DFT results

Ba2BiTaO6 [C2/m], -1.5% uniaxial strain along [010] by GLLB-SC => calculated lowest direct band-gap energy E_dir 4.245 eV; vs observed: Ba2BiTaO6 (R-3): band gap 3.2 eV (film, 40 nm, optical absorption)
monoclinic Ag₃P₁₁ [Cm] by HSE06 => calculated lowest direct band-gap energy E_dir 1.903 eV
rhombohedral InSnPS₆ [R3] by PBEsol+D3(BJ) => calculated lowest direct band-gap energy E_dir 0.768 eV
cubic LaAlS₃ [Pm3̄m] by HSE06 => calculated lowest direct band-gap energy E_dir 1.223 eV
monoclinic C₁₀H₈N₂ [P2₁/c] by r2SCAN+D3(BJ) => calculated lowest direct band-gap energy E_dir 3.351 eV
Cd4Hg2SeTe5 [Cm], at 2 GPa by HSE06 => calculated lowest direct band-gap energy E_dir 0.962 eV
BaSbH [P1], +1.5% biaxial strain in the (010) plane by PBEsol => calculated lowest direct band-gap energy E_dir 0.358 eV
orthorhombic Zn₄SSe₂Te [Pmm2], at p = 1 GPa by PBEsol => calculated lowest direct band-gap energy E_dir 0.986 eV